First-principles data

Q: What does PBEsol give for Cd3MgS2Se2 (R-3m)?
A: The average volume per atom is 20.4 Å^3/atom.

Q: What does r2SCAN give for Zr6N (P-31m)?
A: The average volume per atom is 20.7 Å^3/atom.

Q: What does LDA give for AlB2-type ZrB2?
A: The average volume per atom is 9.9 Å^3/atom.
Measurements on ZrB2 (P6/mmm) find a volume of 10.18 Å³/atom (diffraction).

Q: What does MACE-MPA-0 (machine-learned potential) give for Sc3SiO (Pm-3m)?
A: The average volume per atom is 16.4 Å^3/atom.

Q: What does GAM give for Ir2CoScB2 (Cccm) (+2% biaxial strain parallel to (010))?
A: The average volume per atom is 12.2 Å^3/atom.

Task: estimate the r2SCAN+rVV10 result for TaRu3 (P63/mmc).
Answer: average volume per atom 14.4 Å^3/atom

Q: What does r2SCAN+SOC give for Ba2Mn2FeCoP4 (C222) (at 9 GPa)?
A: The average volume per atom is 16.6 Å^3/atom.

Task: estimate the TPSS result for InHf2C MAX phase (P6_3/mmc).
Answer: average volume per atom 17.5 Å^3/atom

Task: estimate the MS-B86bl result for GaTi3 (Pm-3n).
Answer: average volume per atom 16.4 Å^3/atom
Measurements on GaTi3 (P63/mmc) find a volume of 16.54 Å³/atom (diffraction).

Q: What does r2SCAN give for NbP2 (P6/mmm)?
A: The average volume per atom is 14.8 Å^3/atom.

Task: estimate the LDA result for GaTiSi (Cmcm) (-2.4% biaxial strain parallel to (001)).
Answer: average volume per atom 13.9 Å^3/atom

Q: What does PET-OMAD-S (machine-learned potential) give for Ba3N2 (R-3c)?
A: The average volume per atom is 25.7 Å^3/atom.

Task: estimate the r2SCAN+rVV10 result for ZnHg3PbS5 (R3m).
Answer: average volume per atom 25.7 Å^3/atom

Q: What does MS-PBEl give for GaAl2Cr6C3 (C2/m) (remark: doubtful)?
A: The average volume per atom is 11.3 Å^3/atom.

Q: What does SCAN give for rock-salt PbSe (Fm-3m)?
A: The average volume per atom is 29.1 Å^3/atom.
In experiments on it, the volume is 28.71 Å³/atom (diffraction).

Task: estimate the r2SCAN result for CuSbS (Pmn21).
Answer: average volume per atom 19.7 Å^3/atom